compound & symmetry & experiment & functional & result \\
\hline
Sc2I3Cl & C2/m & - & r2SCAN+rVV10 & largest magnetic moment from the spin density integrated over an atomic sphere 0.57 μB \\
MnSrSi4O10 & P4/ncc, No. 130 & - & r2SCAN+U & largest magnetic moment from the spin density integrated over an atomic sphere 4.12 μB; energy of the most stable non-altermagnetic spin configuration with respect to the most stable altermagnetic one -0.1 meV per magnetic atom \\
MgGaVO4 & P4122 & - & r2SCAN+U & largest magnetic moment from the spin density integrated over an atomic sphere 1.51 μB; mean spin splitting ⟨ΔEs⟩ of the filled bands (topmost 1 eV) 0.040 eV; average spin splitting within 1 eV above the conduction band minimum 0.032 eV; energy of the most stable non-altermagnetic spin configuration with respect to the most stable altermagnetic one 0.2 meV per magnetic atom \\
LaNbAsO & P4/nmm & - & r2SCAN & largest magnetic moment from the spin density integrated over an atomic sphere 0.16 μB \\
Sn6Fe6Mg & P6/mmm, No. 191 & - & r2SCAN & largest magnetic moment from the spin density integrated over an atomic sphere 2.69 μB; energy of the most stable non-altermagnetic spin configuration with respect to the most stable altermagnetic one -290 meV per magnetic atom \\
Na-ordered γ-Co2NaO4 & - & Na0.5CoO2 (alloy, Pmmn): ordered moment = 0.34 μB (for Co, Co1 site (larger moment), low temperature, neutron diffraction) & r2SCAN+U & largest magnetic moment from the spin density integrated over an atomic sphere 1.05 μB; energy of the most stable non-altermagnetic spin configuration with respect to the most stable altermagnetic one -8.5 meV per magnetic atom \\
Co3La2 & Immm, No. 71 & Co3La2 (Cmce): ordered moment = 0.35 μB (powder, for Co, neutron diffraction) & r2SCAN & largest magnetic moment from the spin density integrated over an atomic sphere 1.73 μB \\
IrFe3La4Si4 & P-4m2, No. 115 & - & r2SCAN & largest magnetic moment from the spin density integrated over an atomic sphere 2.38 μB \\
CsScUSe5 & Cmcm & - & r2SCAN+rVV10 & largest magnetic moment from the spin density integrated over an atomic sphere 1.97 μB \\
MnAgRbSe2 & Cmme, No. 67 & - & r2SCAN+rVV10 & largest magnetic moment from the spin density integrated over an atomic sphere 4.14 μB \\
LaMgCo & P-62m & - & r2SCAN & largest magnetic moment from the spin density integrated over an atomic sphere 1.65 μB \\
TaCrP4 & Cm & - & r2SCAN & largest magnetic moment from the spin density integrated over an atomic sphere 1.53 μB \\
SnMn2S4 & Cmmm, No. 65 & - & r2SCAN & largest magnetic moment from the spin density integrated over an atomic sphere 4.33 μB; mean spin splitting ⟨ΔEs⟩ of the filled bands (topmost 1 eV) 0.079 eV; average spin splitting within 1 eV above the conduction band minimum 0.26 eV; energy of the most stable non-altermagnetic spin configuration with respect to the most stable altermagnetic one 0.6 meV per magnetic atom \\
ZnCo2La & R-3m, No. 166 & - & r2SCAN & largest magnetic moment from the spin density integrated over an atomic sphere 1.69 μB \\
Ni(NO3)2·6H2O & P-1, No. 2 & - & r2SCAN+U+rVV10 & largest magnetic moment from the spin density integrated over an atomic sphere 1.73 μB \\
RhCoAcO6 & P312, No. 149 & - & r2SCAN+U & largest magnetic moment from the spin density integrated over an atomic sphere 1.05 μB \\